First-principles data

rVV10 predicts that monoclinic Sn₃S₄Se₂ [C2/m, #12] (remark: doubtful) has a m_e* of 0.35 m₀. PET-OMAD-S (machine-learned potential) predicts that monoclinic vanadium molybdenum silicide (VMoSi₄) [C2/m, #12] has a bulk elastic modulus of 188 GPa. PBEsol gives alpha-GeTe [R3m] (+0.5% biaxial strain in the (0001) plane) (remark: doubtful: two programs disagree under PBEsol) an orientation-averaged phonon thermal conductivity at 300 K of 4.005 W m⁻¹ K⁻¹, a phonon thermal conductivity perpendicular to the c-axis at 300 K of 4.335 W m⁻¹ K⁻¹ and a mean κ_lat of the monoisotopic crystal at T = 300 K of 4.103 W m⁻¹ K⁻¹. Measurements on unstrained GeTe (R3m) find a thermal conductivity of 4.4 W/(m K) and a thermal conductivity of 1.75 W/(m K) (polycrystal, 295 K, less the electrons' part, laser flash). PBEsol gives Hf2NbAg [P4/mmm] a heat of formation of -0.03 eV/atom. r2SCAN predicts that tetragonal Cs₂Ca₂AsSb [P4mm, #99] (remark: doubtful: two programs disagree under PBEsol) has a m_h* (harmonic average over directions) of 3.340 m₀. LDA gives rhombohedral copper scandium aluminum oxide (CuScAl₄O₈) [R3m, #160] (remark: doubtful) a m_h* (harmonic average over directions) of 4.844 m₀. r2SCAN+rVV10 predicts that rhombohedral magnesium thallium selenide (MgTl₂Se₄) [R3̄m, #166] (remark: doubtful: it includes the strain energy of another functional's geometry) has a heat of formation of -0.58 eV/atom. LDA gives cubic cobalt tin silicide (Co₄SnSi₇) [P4̄3m, #215] a mean density of states in a window of roughly ±0.4 eV centred on E_F of 0.342 states/eV per atom, a Voigt–Reuss–Hill shear modulus of 65.03 GPa, a Hill-averaged Young's modulus of 175.0 GPa, a max. Γ phonon freq. (computed cell) of 390.8 cm^-1, an energy relative to the composition-weighted average of CoSi₂ and CoSn₂ in their Fm3̄m forms of 81.36 meV per atom and an isotropic Poisson ratio (VRH) of 0.345.